Simulation summary

Li2TiSiO5 (P4/nmm)
functional: rigid-ion Morse (force field)
remark: doubtful: it relaxed to a cell whose proportions differ from the given one's by over 8%
mean atomic volume: 9.7 A^3/atom

monoclinic NbAlO4
functional: GGA-PBE
mean atomic volume: 12.1 A^3/atom

L12 PdFe3
functional: SevenNet-l3i5 (machine-learned potential)
mean atomic volume: 13.0 A^3/atom
measured: volume 13.91 Å³/atom (diffraction)

ordered Sn0.75Ge0.25 (P-4m2, tetragonal)
functional: PET-MAD-S 1.6 (machine-learned potential)
mean atomic volume: 32.3 A^3/atom

GeSn5N8 (Pm)
functional: GGA-PBEsol
mean atomic volume: 15.6 A^3/atom

B2 DyMg
functional: PET-OMat-S (machine-learned potential)
mean atomic volume: 27.0 A^3/atom
measured: volume 27.13 Å³/atom (diffraction)

CdZnCl3Br (P3m1, trigonal)
functional: PET-MAD-S 1.6+D3(BJ) (machine-learned potential)
mean atomic volume: 23.7 A^3/atom

NbTi2TaO8 (Pmmm, orthorhombic)
functional: MACE-MPA-0 (machine-learned potential)
mean atomic volume: 11.5 A^3/atom

Zn2BeS3 (P3m1, trigonal)
functional: PET-MAD-S 1.6 (machine-learned potential)
mean atomic volume: 17.9 A^3/atom

InKTe2 (I4/mcm, tetragonal)
functional: GGA-PBE
mean atomic volume: 35.9 A^3/atom
measured: volume 33.53 Å³/atom (diffraction)

WFe3 (Fm-3m, cubic)
functional: EAM (force field)
mean atomic volume: 12.3 A^3/atom

Cd2ZnS2Se (Imm2)
functional: PET-MAD-S 1.6 (machine-learned potential)
mean atomic volume: 24.4 A^3/atom

Zn3HgCd2Se3Te3 (P31m, trigonal)
functional: PET-OMAD-S+D3(BJ) (machine-learned potential)
mean atomic volume: 27.1 A^3/atom

ordered In0.5Ga0.5Se (R3m, rhombohedral)
functional: PBE+D3(BJ)
mean atomic volume: 26.7 A^3/atom

Pt2Pd3 (C2/m)
functional: GGA-PBEsol
mean atomic volume: 14.7 A^3/atom

SnSi (Cmc21)
functional: optB88-vdW
mean atomic volume: 28.1 A^3/atom